Computed values

Cd1 Hg1 Pb2 S3 Se1 (space group R3m) (SL with (m, n) = (1, 1)) was studied in HSE, where its calculated band gap equals 0.92 eV.
tetragonal germanium phosphide was studied in SOGGA, where its calculated band gap equals 0.00 eV. In experiments on GeP (C2/m), the band gap is 0.9 eV.